According to PBEsol+D3(BJ)-ATM, K4TeSe (space group P4/mmm) (on the lattice of Rb4TeSe) has a theoretical smallest valence-to-conduction band gap at the same k-point of 1.944 eV.
According to PBEsol, In3GaAlP5 (space group Cm) (at 2 GPa) has a theoretical smallest valence-to-conduction band gap at the same k-point of 1.291 eV.
According to vdW-DF3-opt1, Ca2GeO4 (space group Pbam) has a theoretical smallest valence-to-conduction band gap at the same k-point of 2.898 eV.
At the r2SCAN level, V2MoO8 (space group Cmm2) (-0.75% uniaxial strain along [010]) shows a theoretical smallest valence-to-conduction band gap at the same k-point of 1.722 eV.
According to HSE06, CuPt-ordered GaAlAs2 (space group R3m) (-0.75% biaxial strain in the (0001) plane) has a theoretical smallest valence-to-conduction band gap at the same k-point of 1.836 eV.
At the HSE06 level, HgHfCl6 (space group R-3) shows a theoretical smallest valence-to-conduction band gap at the same k-point of 3.373 eV.
In the lab, CdS (greenockite, P63mc) shows a band gap of 2.4 eV. According to HSE06, CdS (space group R3m) has a theoretical smallest valence-to-conduction band gap at the same k-point of 2.143 eV.
At the HISS+SOC level, CsZnTlF4 (space group I4mm) (+2% uniaxial strain along [001]) shows a theoretical smallest valence-to-conduction band gap at the same k-point of 5.759 eV.
At the PBEsol level, Sc3GaN4 (space group Cmmm) shows a theoretical smallest valence-to-conduction band gap at the same k-point of 0.410 eV.
According to rev-vdW-DF2, Sr2SiO4 (space group P2_1/m) (at 4 GPa) has a theoretical smallest valence-to-conduction band gap at the same k-point of 4.948 eV.
At the HSE06 level, SnGe2SiS8 (space group P-4) shows a theoretical smallest valence-to-conduction band gap at the same k-point of 3.605 eV.
In experiments on unstrained RbCu2VS4 (Ama2), the band gap is 1.45 eV (optical measurement). According to r2SCAN-L, RbCu2VS4 (space group Ama2) (+2.25% shear strain between [100] and [010]) has a theoretical smallest valence-to-conduction band gap at the same k-point of 1.320 eV.
According to HISS, Tl2Au2Se3S (space group Amm2) (+2.4% uniaxial strain along [010]) (remark: doubtful) has a theoretical smallest valence-to-conduction band gap at the same k-point of 1.448 eV.
When unstrained Na3InP2 (P21/c) is measured, the band gap is 1.37 eV (powder, UV-Vis reflectance). According to HSE06, Na3InP2 (space group Ibam) (-1% biaxial strain in the (001) plane) has a theoretical smallest valence-to-conduction band gap at the same k-point of 1.560 eV.
According to PBE0, FrAuSe (space group Cmcm) (on the lattice of FrAuS) has a theoretical smallest valence-to-conduction band gap at the same k-point of 2.793 eV.
At the LMBJ level, Li2RaGeSe4 (space group I-42m) (+0.8% biaxial strain in the (001) plane) shows a theoretical smallest valence-to-conduction band gap at the same k-point of 2.349 eV.
Measurements on unstrained PbTe (rocksalt, Fm-3m) find a smallest direct gap of 0.32 eV (300 K). According to DD-RSH-CAM, B1 PbTe (+1.2% uniaxial strain along [111]) has a theoretical smallest valence-to-conduction band gap at the same k-point of 1.036 eV.
At the HISS level, RbCdClBr2 (space group P21/m) shows a theoretical smallest valence-to-conduction band gap at the same k-point of 4.891 eV.
As measured, unstrained Mg3N2 (Ia-3) has a band gap of 2.8 eV. According to HSE06, Mg3N2 (space group P6_3/mmc) (-2.25% biaxial strain in the (0001) plane, other dimensions held) has a theoretical smallest valence-to-conduction band gap at the same k-point of 2.717 eV, an energy relative to the unstrained structure of 13.43 meV/atom and an avg. in-plane stress (+ = tension) of -8.103 GPa.
According to DD-RSH-CAM, YLuO3 (space group R32) has a theoretical smallest valence-to-conduction band gap at the same k-point of 7.495 eV.
Experiment gives MgZnO2 (alloy, P63mc) a band gap of 4.5 eV (film). According to HSE06, MgZnO2 (space group P4/mmm) (at 10 GPa) has a theoretical smallest valence-to-conduction band gap at the same k-point of 5.041 eV.
According to HSE06, KSrBiBr6 (space group P312) has a theoretical smallest valence-to-conduction band gap at the same k-point of 4.517 eV, an arithmetic mean of the Voigt and Reuss shear moduli of 4.19 GPa, a Hill-averaged Young's modulus of 11.09 GPa, an elastic stiffness constant C11 of 21.78 GPa, an elastic stiffness constant C12 of 12.40 GPa and an elastic stiffness constant C13 of 6.85 GPa.
At the r2SCAN level, Sc2AlN3 (space group Immm) (-1% uniaxial strain along [001]) shows a theoretical smallest valence-to-conduction band gap at the same k-point of 2.056 eV.
According to HSE06, MgZnS2 (space group I4_1/amd) has a theoretical smallest valence-to-conduction band gap at the same k-point of 2.396 eV.